DFT-PBE predicts that a 2D slab of Sn2TiZrS8 (in-plane strain: +1.5%, biaxial) has a calculated direct band gap of 0.276 eV. HSE06@PBE predicts that rhombohedral CdZnTe2 (R3m, no. 160) has a calculated direct band gap of 1.361 eV. Measurements on unstrained TiO2 (anatase, I41/amd) find a smallest direct gap of 3.98 eV (experiment quoted from earlier work). B3LYP gives hexagonal TiO2 (P6222, no. 180) (under biaxial strain of +2% in the (10-10) plane, other dimensions fixed) a calculated direct band gap of 4.937 eV. Experiment gives PbS (Fm-3m) a smallest direct gap of 0.41 eV (rocksalt, 300 K, direct). GW (G0W0@PBE) gives galena (PbS) (Fm-3m, no. 225) (NaCl-type starting structure) a calculated direct band gap of 0.621 eV.